Ag2LaAs2 (P-3m1), on the lattice of Mg2LaAs2 by HSE06 → DOS within ~0.2 eV of E_F 0.483 states/eV per atom
tetragonal La2IrCuC (P4/mmm) by HSE06 (remark: without LO-TO splitting) → highest phonon wavenumber at q = 0 (without LO–TO splitting) 812 cm-1
tetragonal BaAgSeF (P4/nmm) by LDA → volume 21 Å³/atom
trigonal PdCuSb2 (P-3m1) by SevenNet-l3i5 (machine-learned potential) → elastic constant C44 32.06 GPa, Poisson's ratio (Voigt–Reuss–Hill average) 0.371, polycrystalline P-wave velocity 3.861 km/s, polycrystalline shear wave velocity 1.749 km/s, Debye temperature (elastic) 215.3 K
A15 Cr3Pt, under 3 GPa by PET-MAD-S 1.6 (machine-learned potential) → volume 12 Å³/atom [experimental value: Cr3Pt (Pm-3n) at ambient pressure: volume 13.08 Å³/atom (diffraction)]
AgNCO (Cmcm), +1% biaxial strain in the (100) plane by MACE-MPA-0+D3(BJ) (machine-learned potential) (remark: doubtful: it relaxed to a cell whose proportions differ from the given one's by over 8%) → E_strained − E_unstrained 0.679 meV/atom, mean in-plane stress σ_∥ (positive = tensile) 0.709 GPa
tetragonal CsK4CuO2Se (P4/mmm), -1.5% uniaxial deformation along [001] by r2SCAN+D3(BJ)-ATM → volume 28 Å³/atom
orthorhombic Co2ZnPb (Immm) by HSE06 (remark: doubtful: this method may have relaxed the cell to another structure than the given one) → volume 17 Å³/atom
tetragonal ordered GaP0.4Sb0.6 (I-4m2), lattice fixed to that of Al5P2Sb3 by HISS → calculated smallest direct gap 1.056 eV [experimental value: GaP0.4Sb0.6 (alloy, zinc blende, F-43m): band gap 1.04 eV (film, 300 K, spectroscopic ellipsometry)]
monoclinic SiC2O4 (C2/c) by rev-vdW-DF2 (remark: doubtful) → m_e* 3.12 m0
TiB (I41/amd) by HSE06 → DOS within ~0.2 eV of E_F 0.321 states/eV per atom
rhombohedral ordered Cd0.8Zn0.2S (R3m) by r2SCAN+D4 → mean electronic dielectric constant ε_∞ 5.508, direction-averaged n(0) 2.347
Sn4CGe3 (P3m1) by GFN1-xTB (tight binding) (remark: without LO-TO splitting) → highest phonon wavenumber at q = 0 (without LO–TO splitting) 555 cm-1
CsLiZnSe2 (I-4m2), on the lattice of CsLiZnS2 by PBEsol → calculated smallest direct gap 2.313 eV
NiAs-type TiAs (P63/mmc), at 2 GPa by HSE06 → volume 17 Å³/atom
tetragonal YHfGe (P4/nmm) by r2SCAN → DOS within ~0.2 eV of E_F 0.657 states/eV per atom
monoclinic Ca2Hf3O8 (C2/m) by TPSSh → calculated smallest direct gap 5.412 eV
tetragonal HfTaIn4 (P4/mmm) by rev-vdW-DF2 → elastic constant C33 189.4 GPa, elastic constant C44 34.02 GPa, Poisson's ratio (Voigt–Reuss–Hill average) 0.320
hcp Hf (P63/mmc), +1% biaxial strain in the (10-10) plane, other dimensions held by PBEsol → electrical resistivity at 300 K 31 μΩ cm [experimental value: unstrained Hf (hcp, P63/mmc): resistivity 35.1 μΩ cm (298 K)]
tetragonal BeZnSnPbSb4 (I-4) by PET-OMat-S (machine-learned potential) → lowest optical phonon frequency at Γ (imaginary shown as negative) 45.15 cm-1
trigonal HfTiInN (P-3m1) by mBEEF → volume 15 Å³/atom
Sr2TlInBrCl5 (P1) by HSE06 → calculated electronic band gap 4.5 eV
rhombohedral In3Ga2As2Bi3 (R3m) by r2SCAN+SOC → ΔH_f -0.1 eV per atom
orthorhombic B5PAsSb3 (Imm2), under 1 GPa by HSE06 → calculated smallest direct gap 0.699 eV
tetragonal AgAuSn4 (P4/mmm) by rVV10 → volume 27 Å³/atom
orthorhombic WSi3C4 (Amm2) by TM → ΔH_f 0.1 eV per atom
rhombohedral InGeS (R-3m) by LDA (remark: without LO-TO splitting) → highest phonon wavenumber at q = 0 (without LO–TO splitting) 291 cm-1
Mg3Rh2Cu (P4/mmm) by PET-OMAD-S (machine-learned potential) → ΔH_f -0.3 eV per atom
cubic RuCuP (F-43m), lattice fixed to that of RuPdP by PBEsol (remark: without LO-TO splitting) → highest phonon wavenumber at q = 0 (without LO–TO splitting) 322 cm-1
tetragonal ordered Mg0.8Hg0.2Se0.2Te0.8 (I-4) by MACE-MPA-0 (machine-learned potential) → isotropic shear modulus μ (Hill approximation) 13.82 GPa, Young's modulus (Voigt–Reuss–Hill average) 36.68 GPa, elastic constant C11 50.80 GPa, elastic constant C12 25.95 GPa, elastic constant C13 29.69 GPa, elastic constant C33 46.47 GPa
tetragonal TlAlF4 (P4/mmm) by r2SCAN → lowest optical phonon frequency at Γ (imaginary shown as negative) 26.76 cm-1
rhombohedral ordered SnS0.375Se0.5Te0.125 (R3m) by PBEsol → lowest optical phonon frequency at Γ (imaginary shown as negative) 24.56 cm-1